crystal; symmetry; system; expt.; functional; remark; calculated band gap [eV]
C4 Cr1 Ta4; #87; -; -; r²SCAN; -; 0.00
Fe5Sb2As2; Imm2; -; -; PBEsol; -; 0.00
(010) Mo1 Nb1 W2 surface; #71; 6.7-Å-thick slab; -; AM05; -; 0.00
Mg2Y3Au2AgIn; Amm2; (110) surface, 3.8 Å film; -; HSE06; -; 0.00
Na1 Ni1 O2; #14; -; -; PBEsol; -; 0.00
Sb1 Sc2; -; (101)-oriented film, roughly 7 Å in thickness, outermost Sc sites occupied by Lu; -; HSE06; -; 0.00
ordered Cu₂ZnSn₀.₅Ge₀.₅Se₀.₅S₁.₅Te₂; #8; -; -; LDA; -; 0.00
(112̄0) O6 Ta1 Ti2 surface; #162; 9.9-Å-thick slab; -; HSE06; -; 1.25
Zr3Mn3Ge2Si; P-62m; (10-10) surface, 11.3 Å film; -; HSE06; -; 0.00
Ta7Ni6; R-3m; -; -; HSE06; -; 0.00
Al1 Au8; #12; -; -; HSE06; -; 0.00
Co6 Si6 Ti1; #191; -; -; HSE06; -; 0.00
Li3 O4 Ta1; #12; -; Li3 O4 Ta1 (alloy, Fm-3m): band gap 4.65 eV; HSE03; -; 3.79
(112̄0) Ag1 Cu2 surface; #164; 6.7-Å-thick slab; -; rev-vdW-DF2; -; 0.00
Ir1 O1 Ti3; #63; -; -; PBEsol; -; 0.00
(101̄1) Ba2 N1 surface; #166; 10.1-Å-thick slab; bulk Ba2 N1 (R-3m): band gap 0 eV (metallic, no gap); HSE06; -; 0.00
Ni4Zn; I4/m; (101) surface, 8.9 Å film; -; r²SCAN; -; 0.00
(101̄0) Ir1 La1 surface; #194; 11.5-Å-thick slab; -; TM; -; 0.00
Al3Te4; C2/m; -; -; SG4; -; 0.00
(100) Co1 Sn1 Y1 surface; #62; 14.4-Å-thick slab; -; HISS+SOC; -; 0.00
TiS; I41md; (100) surface, 11.2 Å film; -; r²SCAN; doubtful: the gap is so narrow that the bands may be crossed or inverted; 0.14
CaMgAu2; -; (10-10) film, about 9 Å thick (on the ordered crystal's own axes), with Pd for the outermost Au; -; HSEsol; -; 0.00
(001) O6 Ta2 Zn1 surface; #136; 9.2-Å-thick slab; bulk O6 Ta2 Zn1 (Pbcn): band gap 4.36 eV; HSE06; -; 4.60
CsMo3S3; P63/m; (0001) surface, 4.4 Å film; -; r2SCAN+rVV10; -; 0.30